Calculated properties

formula	symmetry	case	method	remark	calculated electronic band gap [eV]	experiment
GeSi2O6	C222	+2% biaxial strain in the (010) plane	HSE06@PBE	-	6.4	-
HfSnS4	Pc	-	HSE06	-	1.0	-
Sr2HfFeO6	Fm-3m	+1.6% biaxial strain in the (001) plane	LDA	-	0.0	-
GeO$_4$Ti	Cmmm	pressurized to 2.5 GPa	GLLB-SC	-	3.2	-
AlAuClP	R3m	-	HSE06	-	0.0	-
Ba$_2$BiNbO$_6$	Amm2	-	HSE06@PBE	-	1.6	Ba2BiNbO6 (double perovskite, R-3): band gap = 2.8 eV (film, 300 K, UV-vis-NIR absorption)
PdPtS$_2$Se$_2$	-	2D sheet, uniaxial strain of +0.5% parallel to the shortest primitive vector	PBEsol+SOC	-	1.2	-
CNb$_2$	P$\bar{3}$m1	-	revTPSS	-	0.0	NbC0.5 (alloy, orthorhombic): band gap = 0 eV (a metal, no gap)
In6Se7	P21/m	+2% uniaxial strain along [100]	HSE06	doubtful: the step to a band edge, which was taken from another method's bands, may not hold here	0.7	unstrained In6Se7 (monoclinic, In6Te7 type, P21/m): band gap = 0.34 eV (indirect)
anduoite (As$_2$Ru)	-	-	GW (G0W0@PBE)	-	0.8	optical gap = 0.8 eV (300 K, direct, approximate)
BiBrCd$_2$	P$\bar{6}$m2	-	HSEsol	-	0.0	-
Ni4TiGeO8	F-43m	-	HSE06	not the ground state	3.7	-